half-Heusler VFeSb (on the lattice of NbFeSb) was studied in LDA (remark: without LO-TO splitting), where its highest optical phonon frequency at Γ equals 246 1/cm.
A sheet of ZrNCl (+2.4% biaxial strain in its plane) was studied in HSE06@PBE, where its ionisation energy equals 7.2 eV.
PtAs$_{2}$ (P$\bar{3}$m1) (started as C2/m) was studied in PBE+D3(BJ), where its formation energy per atom equals -0.2 eV/atom. When PtAs2 (Pa-3) is measured, the formation enthalpy is -175.7 kJ/mol, or -0.6071 eV/atom (powder, 298 K, torsion effusion decomposition pressures).
Within RPBE, Fe$_{2}$Co$_{3}$Au$_{3}$ (P$\bar{4}$m2) (on the lattice of Fe2Co3Cu3) is found to have a net magnetization of 1.3 Bohr magnetons per atom.
TiAl (P4/nmm) was studied in GGA-PBEsol, where its average volume per atom equals 16 Å3/atom.
ScInN$_{2}$ (P4/mmm) (+3% uniaxial strain along [001]) was studied in GGA-PBE, where its E$_{strained}$ − E$_{unstrained}$ equals 6.606 meV/atom and its uniaxial stress (tension positive) equals 5.404 GPa.
Within PET-OMAD-S (machine-learned potential), ZnHg$_{5}$Te$_{6}$ (P31m) is found to have an average volume per atom of 33 Å3/atom.
Zn$_{3}$S$_{2}$Te (I$\bar{4}$m2) (-4.5% biaxial strain in the (001) plane) was studied in SevenNet-0 (machine-learned potential) (remark: without LO-TO splitting), where its highest optical phonon frequency at Γ equals 288 1/cm.
Within HSE06+D3(BJ), 4H-SiC (P63mc) (at 9 GPa) is found to have a theoretical band gap of 3.2 eV. In the lab, SiC (4H, P63mc) at ambient pressure shows a band gap of 3.23 eV (approximate).
Within HSE03, FeAlO$_{3}$ (R32) (at 4 GPa) is found to have a theoretical band gap of 3.6 eV.
Within GGA-PBEsol, Ga2AlP3 (P3m1) (+1.2% biaxial strain in the (0001) plane) is found to have an E$_{strained}$ − E$_{unstrained}$ of 3.440 meV/atom and an average in-plane stress (tensile positive) of 2.233 GPa.
Within GGA-PBEsol, ScInB2O6 (R-3) (-2.4% uniaxial strain along [1-100]) is found to have a theoretical band gap of 4.1 eV.
Cd2ZnSSe2 (I-4m2) was studied in GGA-PBE, where its mass density equals 5.045 g/cm^3, its avg. NN distance r$_{NN}$ equals 2.536 Å, its length of lattice vector a equals 4.195 Å, its cell length c equals 17.97 Å and its avg. NN distance at the Zn site (4 neighbors) equals 2.503 Å.
Within GGA-PBE, CsLiTa$_{2}$O$_{6}$ (Pmm2) is found to have an average volume per atom of 19 Å3/atom.
Within PBE+D3(BJ), Ga2AlB3Sb6 (P3m1) is found to have a formation energy per atom of 0.3 eV/atom.
Ru$_{3}$Fe$_{3}$S$_{8}$ (R$\bar{3}$m) was studied in revPBE, where its N(E) within ~0.4 eV of E$_{F}$ equals 0.997 states/eV per atom, its spin polarisation of the electronic states near the Fermi level equals -19.72 % and its max. atomic spin moment m$_{s}$ equals 1.971 Bohr magnetons.